Q: What does DFT-PBEsol give for wurtzite SiGe (-2.4% equibiaxial strain in (0001))?
A: The strain normal to the (0001) plane is 0.788 %.

Task: estimate the DFT (LDA) result for tetragonal CdZnO2 (P-4m2, No. 115) (-1.2% equibiaxial strain in (001)) (remark: doubtful: so small a gap may close between the k-points).
Answer: theoretical band gap 0.03 eV

Q: What does GFN1-xTB (tight binding) give for orthorhombic germanium (Ge) (Cmcm, No. 63)?
A: The volume is 26.0 Å³/atom.
When Ge (Fd-3m) is measured, the volume is 22.63 Å³/atom (diffraction).

Task: estimate the HSE06@PBE result for Na6TaNbO16 (C2).
Answer: theoretical smallest direct gap 5.002 eV

Q: What does SevenNet-l3i5 (machine-learned potential) give for Ru3Cu3Al2 (R-3m)?
A: The formation energy is -0.12 eV/atom.

Q: What does DFT (LDA) give for orthorhombic WCrSi4 (Cmmm, No. 65) (-0.8% equibiaxial strain in (001))?
A: The density of states within about 0.2 eV of the Fermi level is 0.111 states/eV per atom and the mean in-plane stress, positive in tension is -4.791 GPa.

Task: estimate the DFT-PBEsol result for hexagonal TaNb5N6 (P-62m, No. 189) (-0.8% equibiaxial strain in (0001)).
Answer: lattice constant a 5.077 Å, lattice constant c 5.539 Å, density 9.797 g/cm³, mean distance to the nearest neighbour 2.180 Å, shortest distance from Ta to its first shell of neighbours 2.175 Å and longest distance from Ta to its first shell of neighbours 2.175 Å

Q: What does DFT-PBE give for monoclinic SbNb2VO10 (Pm, No. 6)?
A: The formation energy is -2.17 eV/atom.